Calculated properties

(110) ZnRhIrGe surface (F-43m), 8.6 Å slab | PW91 | electronic DOS in a window of about ±0.2 eV centered on the Fermi energy: 0.518 states/eV per atom
Na2ClF (P4/mmm) | PBE | density: 2.228 g cm⁻³ | ⟨d_NN⟩: 2.640 angstrom | mean nearest-neighbour (NN) distance of fluorine for a coordination number of 6: 2.655 angstrom | mean nearest-neighbour (NN) distance of chlorine for a coordination number of 6: 2.655 angstrom
NiFe2 (P-3m1), substitutional Pt on the Ni site, 1/9 substitution | MACE-MPA-0 (machine-learned potential) | substitutional energy: -0.26 eV
(110) cubic cadmium fluoride surface, 5.6 Å slab | LDA | γ_surf: 0.78 J m-2
W4S3O5, neutral O vacancy (site 4 of 4) in a sheet, calculated in a cell of 36 atoms | PBEsol (remark: doubtful) | electron affinity: 4.26 eV
(11-20) CoNiO2 surface (R-3m), 8.3 Å slab | PBEsol | electronic DOS in a window of about ±0.2 eV centered on the Fermi energy: 0.725 states/eV per atom
ZnSiCS (R3m), sheet, 5 layers | vdW-DF-C09 | electronic DOS in a window of about ±0.2 eV centered on the Fermi energy: 0.213 states/eV per atom
Ra, (110) film, about 11 Å thick, with Hf for the outermost Ra | PBEsol | electronic DOS in a window of about ±0.2 eV centered on the Fermi energy: 2.130 states/eV per atom
(001) WGeSi surface (Cmcm), 4.6 Å slab | PBE | γ_surf: 1.81 J m-2
NbTaLi2O6 (R3), neutral Ta vacancy, calculated in a cell of 40 atoms | RPBE | total magnetic moment per cell: 4.998 μ_B | maximum spin magnetic moment on a single atom: 0.608 μ_B
ordered In0.5Ga0.5Se (P-3m1), two-dimensional structure, layer count 2 | PBE+D3(BJ) | cleaving energy: 0.29 J m-2
(100) CrCS surface (Pmn2_1), 5.8 Å slab | PBEsol (remark: doubtful: the cells may differ in a second way, such as a distortion that only some of them made, so their differences needn't come from the stated change) | γ_surf: 0.69 J m-2
hexagonal graphite (carbon), two-dimensional structure, layer count 2 | LDA | frequency of the lowest Γ-point optical mode (negative values denote imaginary frequencies): 31.64 cm^-1
NbS2Cl2 (C2/m), two-dimensional structure, layer count 1 | HSE06@PBE | computed direct gap E_g,dir: 2.526 eV
Al3GaB2N6 (Cm), neutral Al interstitial, calculated in a cell of 36 atoms | LDA (remark: doubtful: the moment doesn't fit the electron count, so bands are partly filled on this k-mesh) | total magnetic moment per cell: 0.870 μ_B | maximum spin magnetic moment on a single atom: 0.233 μ_B
AlInPt (I-4m2), neutral Al vacancy, 24-atom supercell at +3.6% equibiaxial strain parallel to (001), pure elements as reservoirs | MACE-MPA-0 (machine-learned potential) | formation energy: 1.81 eV
Ag2CuSn (P21/m) | PET-OMAD-S (machine-learned potential) | isotropic shear modulus μ (Hill approximation): 27.53 GPa | E_VRH: 75.65 GPa
TaS2 (tantalum disulfide) (R-3m), two-dimensional structure, layer count 4 | LDA | electronic DOS in a window of about ±0.2 eV centered on the Fermi energy: 0.535 states/eV per atom
L11 PdPt (R-3m), substitutional Au on the Pt site, 1/16 substitution | PET-OMAD-S (machine-learned potential) | substitutional energy: 0.22 eV
AlGaO3 (Cm) | HSE06@PBE | computed band gap: 4.97 eV; vs experiment: AlGaO3 (alloy, R-3c): band gap = 6.45 eV (film, XPS energy-loss onset)
(11-20) 3R-calcium disilicide surface, 9.5 Å slab | vdW-DF | electronic DOS in a window of about ±0.2 eV centered on the Fermi energy: 0.528 states/eV per atom
In2SiS (R3m), neutral In antisite on the Si site, calculated in a cell of 28 atoms | LDA | electronic DOS in a window of about ±0.4 eV centered on the Fermi energy: 0.249 states/eV per atom
ordered LiCl0.8Br0.2 (Immm) | HSE06@PBE | computed largest spacing between adjacent energy levels near the Fermi level: 6.825 eV | computed E_gap (HOMO-LUMO): 6.825 eV
BaCO3 (barium carbonate) (C2/m), (100) facet, 13.5 Å slab | PBEsol | ⟨d_NN⟩: 1.561 angstrom | slab thickness d between the centres of the outermost atoms: 12.00 angstrom | minimum nearest-neighbour distance: 1.264 angstrom
AgGaO2 (silver gallium oxide) (P3m1), (11-20) facet, 9.4 Å slab | PBE (remark: doubtful: it includes the strain energy of another functional's geometry) | γ_surf: -0.01 J m-2
CdSiNSb (P3m1), (11-20) surface, 3.9 Å film | PBEsol (remark: doubtful: it includes the strain energy of another functional's geometry) | γ_surf: 0.39 J m-2
1T-titanium disulfide, substitutional Al on the Ti site, 1/9 substitution | PET-MAD-S 1.6 (machine-learned potential) (remark: doubtful: it includes the strain energy of another functional's geometry) | substitutional energy: 2.20 eV
NbTaY2O8 (C2) | PBEsol | hole eff. mass (directional harmonic avg.): 1.808 mₑ | formation energy referenced to the C2/c phases of YNbO4 and YTaO4: 0.469 meV per atom
ZnHg3S4 (P-43m) | PBEsol | volume: 23.8 A^3/atom
(110) α-BiLi surface, 11.8 Å slab | r2SCAN+D3(BJ) | electronic DOS in a window of about ±0.2 eV centered on the Fermi energy: 0.358 states/eV per atom
MoW3S4Te4 (Pm), substitutional P on the S site (site 2 of 4), 1/8 substitution | r²SCAN (remark: doubtful: it includes the strain energy of another functional's geometry) | substitutional energy: 1.25 eV
BiAu2In (P-6m2) | PBE | electronic DOS in a window of about ±0.2 eV centered on the Fermi energy: 0.347 states/eV per atom | average Fermi velocity: 10.32 10⁵ m/s